crystal	space group	case	method	remark	result	experiment
MgZn2O3	P-3m1	neutral O vacancy (next to 6 Zn), 24-atom cell	HSE06@PBE	-	calculated widest DOS gap near the Fermi level E$_{F}$ 2.148 eV; calculated electronic gap between occupied and empty levels 2.148 eV	MgZn2O3 (alloy, P63mc): band gap = 3.99 eV (film, optical transmission)
monoclinic CaLaAgTe$_{3}$ (010)	P2$_{1}$/m, #11	8.7 Å film	HSE06	-	ionization potential 5.26 eV	-
tetragonal ScAgCr$_{2}$O$_{8}$	I-4m2, #119	-	HSE06	-	V/N 12.5 Å³/atom	-
Ti3VAl2N2	P3m1	(11-20) surface, 5.9 Å film	PBEsol	-	electron work function 3.46 eV	-
monoclinic Pt$_{3}$S$_{2}$Se$_{2}$Te$_{2}$	C2/m, #12	-	PBEsol	-	V/N 22.0 Å³/atom	-
trigonal ZnGeCS	P3m1, #156	-	r²SCAN	-	V/N 15.2 Å³/atom	-
monoclinic ordered PtS$_{0.75}$Se$_{0.75}$Te$_{0.5}$	Cm, #8	-	HSE06+D3(BJ)	-	calculated bandgap energy 0.00 eV	-
MgLa2GeO6	R-3	Hf substituting for La, 1 in 8	PBEsol	-	substitution energy 3.70 eV	-
tetragonal RhSn$_{2}$	I4/mcm, #140	Sc atom occupying a Sn lattice site, 1 in 16	HSE06	-	substitution energy -1.54 eV	-
IrCoCuAl	F-43m	-	SevenNet-0 (machine-learned potential)	-	V/N 12.7 Å³/atom	-
cubic Y$_{2}$ZnIn (110)	Fm-3m, #225	5.1 Å film	HSE06	-	calculated bandgap energy 0.00 eV	-
layered LiRhO2	R-3m	(11-20) surface, 9.1 Å film	vdW-DF2	doubtful: it includes the strain energy of another functional's geometry	γ$_{surf}$ 1.93 J m-2	-
Mg2Ge	P-62m	-	HSE06	-	density of states within about 0.2 eV of the Fermi energy 0.158 states/eV per atom	-
orthorhombic Cu$_{2}$ZnSiS$_{2}$Se$_{2}$	Fmm2, #42	-	r²SCAN	-	a 7.535 Å; b 7.655 Å; c lattice constant 10.79 Å	-
Li3RuO4	P2/c	Cl substituting for O (next to 5 Li and 1 Ru), 1 in 16	GW (G₀W₀@r²SCAN)	-	calculated widest DOS gap near the Fermi level E$_{F}$ 1.858 eV; calculated electronic gap between occupied and empty levels 1.858 eV	-
Ca2La2Pd2CuAg	Cm	-	MS0	-	calculated bandgap energy 0.00 eV	-
Ir3Al4	R-3m	(0001) surface, 6.7 Å film	mBEEF	doubtful	electron work function 4.62 eV	-
Mg2Ta2Ir3	R-3m	Pt substituting for Ir (11-fold site), 1 in 12	HSE06	-	substitution energy -0.14 eV	-
monoclinic Hf$_{3}$Pd$_{4}$Ge$_{2}$Si$_{2}$	C2/m, #12	neutral interstitial O atom, 33-atom cell	PBEsol	-	density of states within about 0.4 eV of the Fermi energy 0.341 states/eV per atom	-
tetragonal Sc$_{3}$PdNi$_{2}$	P4/mmm, #123	-	SCAN+rVV10	doubtful: it includes the strain energy of another functional's geometry	formation energy per atom -0.69 eV per atom	-
tetragonal ordered Cs$_{1.5}$Rb$_{0.5}$Te	P-4m2, #115	neutral missing Cs atom (site 1 of 3), 24-atom cell, from the pure elements	SevenNet-l3i5+D3(BJ) (machine-learned potential)	-	E$_{f}$ 2.02 eV	-
MgZr4Cu	P4/mmm	Al substituting for Mg, 1 in 4	BLYP	doubtful: it includes the strain energy of another functional's geometry	substitution energy -0.60 eV	-
rhombohedral GaAl$_{5}$Sb$_{6}$	R3, #146	neutral Sb antisite on the Al site (site 2 of 3), 48-atom cell, from the pure elements	HSE06	doubtful: it includes the strain energy of another functional's geometry	E$_{f}$ 1.97 eV	-
tetragonal ordered Sr$_{0.5}$Ca$_{0.5}$B$_{2}$C$_{2}$	I422, #97	-	r²SCAN	-	isotropic aggregate V$_{S}$ 5.544 km s⁻¹; elastic Debye temperature θ$_{D}$ 812.9 K	-